{"compound": "Mo4HfSc", "space_group": "#216", "method": "DFT (r2SCAN)", "density of states within about 0.2 eV of the Fermi level [states/eV per atom]": 0.698, "Drude plasma energy (mean over directions) [eV]": 5.095, "resistivity times mean free path, ρλ (mean over directions) [10⁻¹⁶ Ω m²]": 10.18}
{"compound": "titanium trialuminide", "space_group": "#194", "method": "DFT (r2SCAN)", "lattice constant a [Å]": 5.530, "lattice constant c [Å]": 4.712, "density [g/cm³]": 3.427, "mean distance to the nearest neighbour [Å]": 2.763, "lab value": "TiAl3 (I4/mmm): density 3.4 g/cm³"}
{"compound": "ordered ZnGe0.5Si0.5Sb0.5P1.5", "space_group": "#1", "method": "TASK", "mean electron effective mass [m_e]": 0.38}
{"compound": "monoclinic zirconium(IV) oxide", "system": "under uniaxial strain of -3.6% in the [010] direction", "method": "hybrid DFT (HSE06)", "calculated band gap [eV]": 5.49, "lab value": "unstrained ZrO2 (P21/c): band gap 5.5 eV"}
{"compound": "BaZnAg2Ga", "space_group": "I4mm", "method": "PET-OMAD-S (machine-learned potential)", "volume [Å³/atom]": 22.4}
{"compound": "gallium monosulfide", "space_group": "#166", "system": "under uniaxial strain of -0.5% in the [0001] direction", "method": "PET-OMat-S+D3(BJ) (machine-learned potential)", "volume [Å³/atom]": 21.4, "lab value": "unstrained GaS (P63/mmc): volume 21.57 Å³/atom (diffraction)"}
{"compound": "ZrYB4", "space_group": "#191", "method": "DFT (LDA)", "elastic constant C33 [GPa]": 412.7, "elastic constant C44 [GPa]": 223.1, "Poisson's ratio (Hill average)": 0.136, "longitudinal speed of sound in a polycrystal [km/s]": 9.260, "transverse speed of sound in a polycrystal [km/s]": 6.013, "elastic Debye temperature [K]": 893.3}
{"compound": "ordered Cs0.5Rb0.5AsH", "space_group": "#8", "method": "DFT (r2SCAN)", "volume [Å³/atom]": 28.1}
{"compound": "alpha-rhombohedral elemental boron", "method": "PET-OMat-S (machine-learned potential)", "volume [Å³/atom]": 7.2, "lab value": "volume 7.32 Å³/atom (diffraction)"}
{"compound": "SnS2", "space_group": "R-3m", "system": "+1.6% biaxial strain in the (0001) plane, other dimensions held", "method": "rVV10", "energy relative to the unstrained cell [meV/atom]": 5.352, "mean in-plane stress, positive in tension [GPa]": 2.187}
{"compound": "InCsO2", "space_group": "#166", "method": "PBEsol+D3", "calculated band gap [eV]": 2.14}
{"compound": "PdLa2Si3", "space_group": "#25", "method": "hybrid DFT (HSE06)", "volume [Å³/atom]": 21.8}
{"compound": "AuPtCa2N", "space_group": "#123", "method": "DFT (r2SCAN)", "resistivity times mean free path, ρλ (along c) [10⁻¹⁶ Ω m²]": 7.721}
{"compound": "In2Y2S", "space_group": "#166", "method": "DFT (PBEsol)", "density [g/cm³]": 5.719, "mean distance to the nearest neighbour [Å]": 2.721, "lattice constant a [Å]": 3.676, "lattice constant c [Å]": 32.72, "mean distance from the Y site to its 3 nearest neighbours [Å]": 2.666}
{"compound": "Mg3AlB8", "space_group": "P6/mmm", "method": "DFT (PBEsol)", "volume [Å³/atom]": 9.2}
{"compound": "Sn2BaO3", "space_group": "#15", "method": "PET-OMat-S (machine-learned potential)", "volume [Å³/atom]": 21.7}
{"compound": "mohite (dicopper tin trisulfide)", "system": "under uniaxial strain of -1% in the [001] direction", "method": "HISS", "calculated band gap [eV]": 1.42}
{"compound": "wurtzite boron monophosphide", "space_group": "#186", "system": "under uniaxial strain of -0.8% in the [0001] direction", "method": "PET-OMAD-S+D3(BJ) (machine-learned potential)", "volume [Å³/atom]": 11.2, "lab value": "unstrained BP (F-43m): volume 11.68 Å³/atom (diffraction)"}
{"compound": "AgLiPd6Pt4", "space_group": "#139", "method": "DFT (PBEsol)", "volume [Å³/atom]": 14.7}
{"compound": "Ti2Nb", "space_group": "#227", "system": "at the lattice parameters of NbV2", "method": "DFT (r2SCAN)", "mean distance to the nearest neighbour [Å]": 2.664, "mean distance from the Ti site to its 6 nearest neighbours [Å]": 2.520}
{"compound": "Mg5CaAs4", "space_group": "#164", "system": "-1.5% (10-10) biaxial strain", "method": "HSE12", "remark": "without LO-TO splitting", "highest zone-center phonon frequency [cm-1]": 299}
{"compound": "NiCo4", "space_group": "#71", "system": "-1.2% (100) biaxial strain", "method": "DFT (LDA)", "density of states within about 0.2 eV of the Fermi level [states/eV per atom]": 1.172, "spin polarisation near the Fermi level [%]": -70.30, "largest spin moment on one atom [μB]": 1.580}
{"compound": "ordered Zr0.5Ti0.5Si", "space_group": "#26", "method": "hybrid DFT (HSE06)", "remark": "doubtful: it includes the strain energy of another functional's geometry", "formation energy [eV/atom]": -0.89}
{"compound": "Sb2Te3", "space_group": "P21/m", "method": "DFT (PBEsol)", "volume [Å³/atom]": 33.5, "lab value": "Sb2Te3 (R-3m): volume 31.97 Å³/atom (302 K, diffraction)"}
{"compound": "AgAuS2", "space_group": "C2/m", "system": "-1% uniaxial strain along [100]", "method": "DFT (LDA)", "density of states within about 0.2 eV of the Fermi level [states/eV per atom]": 0.184, "mean Fermi velocity [10⁵ m/s]": 4.797, "energy relative to the unstrained cell [meV/atom]": 0.208, "uniaxial stress, positive in tension [GPa]": -0.268}
{"compound": "ordered Si0.5Ge0.125Sn0.375", "space_group": "#25", "method": "DFT (PBEsol)", "volume [Å³/atom]": 25.3}
{"compound": "ordered CaS0.8Se0.2", "space_group": "#139", "method": "SG4", "volume [Å³/atom]": 23.0}
{"compound": "AlMn2Mo", "space_group": "#225", "method": "DFT (r2SCAN)", "remark": "doubtful", "lattice constant a [Å]": 6.141, "density [g/cm³]": 6.678, "mean distance to the nearest neighbour [Å]": 2.659}
{"compound": "silicon(IV) oxide", "space_group": "#122", "method": "DFT (r2SCAN)", "volume [Å³/atom]": 14.9, "lab value": "SiO2 (P3221): volume 12.56 Å³/atom (298 K, diffraction)"}
{"compound": "Hf2BiNaO6", "space_group": "#146", "system": "under uniaxial strain of +2% in the [11-20] direction", "method": "hybrid DFT (HSE06)", "calculated band gap [eV]": 4.46}
{"compound": "Co2LuBGe", "space_group": "#107", "system": "at the lattice parameters of LaCo2BGe", "method": "DFT (r2SCAN)", "calculated band gap [eV]": 0.00}
{"compound": "GaHg3Ba2", "space_group": "#25", "method": "DFT (PBEsol)", "shear modulus (Hill average) [GPa]": 11.88, "Young's modulus (Hill average) [GPa]": 31.51, "Poisson's ratio (Hill average)": 0.326, "longitudinal speed of sound in a polycrystal [km/s]": 2.277, "transverse speed of sound in a polycrystal [km/s]": 1.156, "elastic Debye temperature [K]": 124.9}